DFT results

LDA run on YAsTe (Pnma, #62), (001) surface, 6.0-Å-thick slab (remark: doubtful: it includes the strain energy of another functional's geometry) finished: surface energy = 1.23 J m-2
PBEsol run on Lu2O2S (P-3m1), neutral O vacancy, 30-atom cell finished: calculated largest energy gap near the Fermi level = 1.608 eV, calculated energy gap between occupied and unoccupied states = 1.014 eV [experiment: Lu2O2S (P-3m1): optical gap = 4.48 eV (at an unstated temperature, by diffuse reflectance, on a powder)]
WC run on AgTlGeF6 (F-43m), neutral Ge-on-Ag antisite, 36-atom cell finished: total spin magnetic moment of the cell = 1 Bohr magnetons, maximum spin magnetic moment on a single atom = 0.263 Bohr magnetons
r²SCAN run on PuO (R-3m, #166) (remark: doubtful: it relaxed to a cell whose proportions differ from the given one's by over 8%) finished: N(E) within ~0.4 eV of EF = 0.576 states/eV per atom, maximum spin magnetic moment on a single atom = 4.552 Bohr magnetons
r²SCAN+D4 run on Zn2InAl3O8 (R-3m, #166), neutral Al_Zn, pure-element reservoirs, 28-atom supercell finished: E_f = -0.70 eV
r²SCAN run on Ba2GeBi2 (C2/m) finished: calculated Eg = 0.00 eV
LDA run on Hf2ZrTiS8 (P3m1), neutral Hf vacancy (site 1 of 2), 36-atom cell, from the pure elements (remark: doubtful: it includes the strain energy of another functional's geometry) finished: E_f = 7.36 eV
HSEsol run on V4Cr (R-3m, #166), (10-11) surface, 10.3-Å-thick slab finished: work function Φ = 3.75 eV
PBEsol run on K2AgVSe4 (Fddd, #70) (remark: doubtful: it relaxed to a cell whose proportions differ from the given one's by over 8%) finished: calculated largest energy gap near the Fermi level = 0.953 eV, calculated energy gap between occupied and unoccupied states = 0.953 eV
r²SCAN+rVV10 run on pyrite-type PdN2 (Pa-3), Sn substituting for Pd, 1 in 16 (remark: doubtful) finished: substitution energy = 0.94 eV
HSE06 run on MgHfPd2 (P6_3/mmc, #194), neutral Hf_Mg, 32-atom supercell finished: N(E) within ~0.4 eV of EF = 0.504 states/eV per atom
PBEsol run on MgAl2GeN4 (I-42m), (100) surface, 9.0 Å film finished: electron affinity χ = 5.98 eV